{"formula": "Pb4SnSe5", "sg": "C2/m", "xc": "PBEsol", "lattice constant a [Å]": 7.430, "lattice constant b [Å]": 4.288, "lattice constant c [Å]": 17.71}
{"formula": "potassium metazirconate (K2ZrO3)", "sg": "Pnma, no. 62", "case": "Rb at the K position, 1 of 8 replaced", "xc": "r2SCAN", "lattice constant a [Å]": 5.890, "lattice constant b [Å]": 10.50, "lattice constant c [Å]": 7.023, "mean distance from the doped site to its 6 nearest neighbours [Å]": 2.929, "change in volume per atom [%]": 1.399}
{"formula": "ordered In0.75Al0.25Se", "sg": "No. 121", "xc": "PBEsol", "lattice constant a [Å]": 7.943, "lattice constant c [Å]": 6.492, "density [g/cm³]": 5.574, "mean distance to the nearest neighbour [Å]": 2.655, "mean distance from Al to its 4 nearest neighbours [Å]": 2.427}
{"formula": "Ba2TiSnO6", "sg": "No. 123", "xc": "PBEsol", "lattice constant a [Å]": 5.723, "lattice constant c [Å]": 4.067, "density [g/cm³]": 6.698, "mean distance to the nearest neighbour [Å]": 2.166, "mean distance from Ba to its 12 nearest neighbours [Å]": 2.867}
{"formula": "BaAlSiH", "sg": "No. 156", "case": "Zn at the Al position (Zn_{Al}), ε_biaxial = +0.5%, strain plane (0001) in the ordered-cell basis, doping level 1/9", "xc": "PBE", "lattice constant a [Å]": 4.350, "lattice constant c [Å]": 5.171, "mean distance from the doped site to its nearest neighbour [Å]": 1.760, "change in volume per atom [%]": -0.286}
{"formula": "ordered Ga0.6Al0.4As0.8Sb0.2", "sg": "No. 8", "xc": "PBE", "lattice constant a [Å]": 7.149, "lattice constant b [Å]": 4.127, "lattice constant c [Å]": 17.04}
{"formula": "ScInYN3", "sg": "No. 164", "case": "C at the N position (C_{N}) (next to 6 In), doped with 5.56% carbon", "xc": "PBE", "lattice constant a [Å]": 3.348, "lattice constant c [Å]": 16.26, "mean distance from the doped site to its 6 nearest neighbours [Å]": 2.376, "change in volume per atom [%]": 0.592}
{"formula": "Ti2CSn MAX phase", "case": "+1.6% biaxial strain in the (0001) plane, indexed on the ordered cell", "xc": "PBEsol", "lattice constant a [Å]": 3.190, "lattice constant c [Å]": 13.52, "observed": "unstrained Ti2CSn (P63/mmc): a = 3.163, c = 13.675 Å"}
{"formula": "LuYGa2O6", "sg": "No. 44", "xc": "r2SCAN", "lattice constant a [Å]": 5.326, "lattice constant b [Å]": 7.709, "lattice constant c [Å]": 5.319}
{"formula": "Sn3N4", "sg": "No. 141", "case": "In at the Sn position (In_{Sn}) (6-fold site), 1 out of 12", "xc": "r2SCAN", "lattice constant a [Å]": 6.410, "lattice constant c [Å]": 9.054, "mean distance from the doped site to its 6 nearest neighbours [Å]": 2.243, "change in volume per atom [%]": 0.550}
{"formula": "Na4MnFeCl8", "sg": "P2/m", "xc": "PBEsol", "lattice constant a [Å]": 6.840, "lattice constant b [Å]": 3.797, "lattice constant c [Å]": 11.66, "β of the conventional cell [°]": 90.46}
{"formula": "W2Mo2S5Se3", "sg": "P3m1", "case": "Sb substituting for Se (site 2 of 3), 11.1% Sb", "xc": "r2SCAN+D3(BJ)", "lattice constant a [Å]": 3.214, "lattice constant c [Å]": 25.50, "mean distance from the doped site to its 3 nearest neighbours [Å]": 2.774, "change in volume per atom [%]": 0.895}
{"formula": "LiYSe2", "sg": "No. 166", "case": "Zr at the Y position (Zr_{Y}), doped with 25% zirconium", "xc": "r2SCAN", "lattice constant a [Å]": 3.990, "lattice constant c [Å]": 19.43, "mean distance from the doped site to its 6 nearest neighbours [Å]": 2.762, "change in volume per atom [%]": -3.285}
{"formula": "HfCoSi", "sg": "No. 216", "case": "Ta at the Hf position (Ta_{Hf}), 1 out of 8", "xc": "PBEsol", "lattice constant a [Å]": 5.703, "mean distance from the doped site to its 4 nearest neighbours [Å]": 2.404, "change in volume per atom [%]": -0.981}
{"formula": "MoRu", "sg": "No. 187", "case": "Cr at the Mo position (Cr_{Mo}), 1 out of 18", "xc": "r2SCAN", "lattice constant a [Å]": 2.745, "lattice constant c [Å]": 4.418, "mean distance from the doped site to its 12 nearest neighbours [Å]": 2.692, "change in volume per atom [%]": -0.729}
{"formula": "SnO", "sg": "No. 31", "xc": "PBE+D3(BJ)", "lattice constant a [Å]": 3.362, "lattice constant b [Å]": 5.740, "density [g/cm³]": 6.044, "mean distance to the nearest neighbour [Å]": 2.158, "mean spacing of the layers [Å]": 5.740, "observed": "SnO (tP4, P4/nmm): density = 6.45 g/cm³"}